First-principles data

According to PBE, Hf3ZrGe4Si4 (C222) (remark: doubtful: it includes the strain energy of another functional's geometry) has an E_mix (ref. ZrGeSi and HfGeSi, both F222) of -0.956 meV atom⁻¹.
At the HSE06@PBE level, In2Ga4Se3S3 (Cm) shows a theoretical lowest direct bandgap of 1.729 eV.
At the PBEsol level, the (010) face of hafnium zirconium oxide HfZrO4 (Pmmn) (3.6 Å slab) (remark: doubtful: it includes the strain energy of another functional's geometry) shows a surface energy σ of 0.98 J/m².
According to r2SCAN, L12 AlCu3 has a K_0 of 151 GPa.
According to SevenNet-l3i5 (machine-learned potential), the magnesium zinc oxide MgZn2O3 (C2/m) has a cell volume per atom of 10.0 A^3/atom.
At the optB88-vdW level, Pt (Fm-3m) shows a cell volume per atom of 15.8 A^3/atom. Experimentally, it has a volume of 15.09 Å³/atom (diffraction).
At the PBE+D3(BJ) level, the As(In) (q = 0) defect in InAl2P2As (Imm2) (30 atoms per supercell, pure elements as reference) (remark: doubtful: it includes the strain energy of another functional's geometry) shows a formation energy of 1.62 eV.
At the LDA level, the F(O) defect (site 2 of 6) in hafnium zirconium oxide Hf3ZrO8 (Amm2) (sublattice concentration 1/16) shows a theoretical largest gap near E_F of 4.120 eV and a theoretical energy of the lowest unoccupied state relative to the highest occupied state of 0.000 eV.
At the PBEsol level, the beryllium nickel silicide Be4NiSi (F-43m) (remark: doubtful) shows a DOS within ~0.4 eV of E_F of 0.255 states/eV per atom.
According to HSE03, the (010) face of SnGeSiN4 (P2_1/m) (4.7 Å slab) has a theoretical lowest direct bandgap of 0.768 eV.
According to PBE, the (010) face of magnesium zinc oxide Mg2ZnO3 (Immm) (4.3 Å slab) has a surface energy σ of 0.78 J/m².
According to PBE, the yttrium scandium indium nitride YScInN3 (Imm2) has an average electron effective mass of 0.40 m₀.